Simulation summary

orthorhombic ordered Mg₀.₅Zn₀.₅Te [#33] was studied in GGA-PBEsol, where its heat of formation equals -0.60 eV atom⁻¹.
Within LC-ωPBE, a Ga-on-Zn substitution (Ga_Zn) in tetragonal ZnAl₂Se₄ (zinc aluminum selenide) [#111] (1 of 8 replaced) (remark: doubtful) is found to have a calculated largest energy gap near the Fermi level of 4.647 eV. When undoped ZnAl2Se4 (I-4) is measured, the band gap is 3.52 eV (13 K, optical energy gap).
A Sb-on-vanadium substitution (Sb_V) in tetragonal VMoO₅ (vanadyl molybdate) [#85] (1 of 4 replaced) was studied in optB88-vdW, where its calculated largest energy gap near the Fermi level equals 0.593 eV and its calculated HOMO-LUMO gap equals 0.000 eV. When undoped VMoO5 (P4/n) is measured, the optical gap is 0.9 eV (direct allowed plot, lower of two edges, photoacoustic spectroscopy).
Within GGA-PBEsol, monoclinic MoO₆Si₂ [#15] is found to have a lattice parameter along the a axis of 9.832 Å, a unit cell dimension b of 8.534 Å and a lattice parameter c of 5.132 Å.
Within HSE06 hybrid DFT, Ca8Ga2Si [C2/m] (remark: doubtful: it includes the strain energy of another functional's geometry) is found to have a heat of formation of -0.28 eV atom⁻¹.
AgCuIn2TeS3 [Cm] was studied in r2SCAN meta-GGA, where its volume equals 24.8 Å^3/atom.
Within v2-sregTM, CsCl-type TcV is found to have a density of states within about 0.2 eV of the Fermi energy of 0.373 states/eV per atom and an average electron speed at the Fermi level of 5.984 10⁵ m/s.
Within HSE06 hybrid DFT, La2Ti2O7 [C2/m] is found to have a lattice parameter along the a axis of 7.420 Å, a unit cell dimension b of 9.664 Å and a lattice parameter c of 5.165 Å.
Within HSE06+D3(BJ), a neutral S vacancy (next to 2 Cu and 1 S) in AgCuS6 [P-1] (32-atom cell) is found to have a density of states within about 0.4 eV of the Fermi energy of 0.260 states/eV per atom.
A Te-on-P substitution (Te_P) in a sheet of Cl₂PRh (1 of 9 replaced) was studied in GGA-PBEsol (remark: doubtful: the cell isn't fully relaxed), where its ΔE_sub equals 1.75 eV.
the orthorhombic NbSnTi₂(001) surface [#63] (4.7 Å thick film) was studied in GGA-PBEsol (remark: doubtful: the cells may differ in a second way, such as a distortion that only some of them made, so their differences needn't come from the stated change), where its density of states within about 0.2 eV of the Fermi energy equals 1.218 states/eV per atom.
Within GGA-PBEsol, rhombohedral CrN₄Ti₂Zr [#160] is found to have a lattice parameter along the a axis of 3.044 Å and a lattice parameter c of 28.94 Å.
A sheet of monoclinic Cl₄MoOTl [#5] (2 layers thick) was studied in DFT-LDA (remark: doubtful), where its highest spin moment of any atom equals 0.533 μ_B.
Within DFT-LDA, orthorhombic GeNi₅ [#65] is found to have a magnetization M of 0.10 μ_B/atom.
Within r²SCAN+D3(BJ), a neutral In vacancy defect (Vac_In) in orthorhombic InK₂NaSb₂ [#64] (24-atom supercell, elemental reference states) (remark: doubtful: it includes the strain energy of another functional's geometry) is found to have an E_form of 2.95 eV.
Within GGA-PBEsol, the hexagonal Al₃MnSi₂Y₃(101̄0) surface [#189] (5.9 Å thick film) (remark: not the ground state) is found to have a surface energy of 1.57 J m-2.
Within r2SCAN meta-GGA, a Lu-on-Pd substitution (Lu_Pd) in pyrite-type palladium diselenide (1 of 8 replaced) is found to have a lattice parameter along the a axis of 6.313 Å, an average of the 6 shortest interatomic distances from the doping site of 2.810 Å and a per-atom volume change ΔV/V_0 of 3.684 %.
A Zn-on-In substitution (Zn_In) (next to 2 As and 2 Sb) in monoclinic Al₃As₄In₃Sb₂ [#3] (1 of 6 replaced) was studied in r2SCAN meta-GGA, where its ΔE_sub equals 0.61 eV.
Within PBEsol+DMFT, cubic CoHfRuSc [#216] is found to have a largest local d moment surviving at long times in the paramagnet of 0.245 μ_B and a max. instantaneous d moment of 1.443 μ_B.
The (010) surface of Ca2In [Pnma] (8.0 Å film) was studied in r2SCAN meta-GGA, where its density of states within about 0.2 eV of the Fermi energy equals 0.883 states/eV per atom.
TaNbC [P3m1] was studied in HSE06 hybrid DFT (remark: doubtful), where its average electron speed at the Fermi level equals 4.422 10⁵ m/s.
A neutral Al-on-Pd antisite defect (Al_Pd) in tetragonal Al₄Ca₃Pd₄ [#121] (33-atom host supercell) was studied in GGA-PBEsol, where its density of states within about 0.4 eV of the Fermi energy equals 0.446 states/eV per atom.
Within SOGGA, the rhombohedral AuBi₂Te(112̄0) surface [#166] (4.2 Å thick film) is found to have a density of states within about 0.2 eV of the Fermi energy of 0.364 states/eV per atom.
Hg substituting for Au (site 3 of 4) in Au9CuIn2 [P4/mmm] (1 in 18) was studied in rMS-RPBEl, where its density of states within about 0.4 eV of the Fermi energy equals 0.322 states/eV per atom.
Within TPSS, Bi substituting for Sr in tetragonal SrTiO3 [I4/mcm] (1 in 8) (remark: doubtful) is found to have a net spin magnetic moment per cell of 0.322 μ_B and a highest spin moment of any atom of 0.039 μ_B.
Within TASK, orthorhombic Mg₂O₃Zn [#36] is found to have a calculated band gap of 4.43 eV.
Within r2SCAN meta-GGA, a Mn-on-Cu substitution (Mn_Cu) (site 2 of 3) in orthorhombic Cu₅PdY₆ [#65] (1 of 15 replaced) is found to have a ΔE_sub of 0.69 eV.
rhombohedral Sr₃Bi₂ (tristrontium dibismuthide) [#148] was studied in GGA-PBEsol, where its elastic stiffness constant C33 equals 44.42 GPa, its elastic stiffness constant C44 equals 16.82 GPa and its isotropic Poisson ratio (VRH) equals 0.252.
Within GGA-PBEsol, N substituting for O (next to 1 Ge and 2 Zr) in Zr2TiGeO8 [Cmmm] (1 in 32) is found to have a net spin magnetic moment per cell of 1 μ_B and a highest spin moment of any atom of 0.578 μ_B.
Within r²SCAN+SOC, the trigonal Y₂Zn₃Zr(101̄0) surface [#164] (12.6 Å thick film) (remark: doubtful: it includes the strain energy of another functional's geometry) is found to have a surface energy of 1.36 J m-2.
Within HSE06 hybrid DFT, the orthorhombic GePtZr(001) surface [#62] (15.3 Å thick film) (remark: doubtful: it includes the strain energy of another functional's geometry) is found to have a surface energy of 2.39 J m-2.
Within r²SCAN+SOC, the neutral Y self-interstitial (Yᵢ) in tetragonal CaLa₉Y₂ [#123] (24-atom host supercell) is found to have a density of states within about 0.4 eV of the Fermi energy of 1.218 states/eV per atom.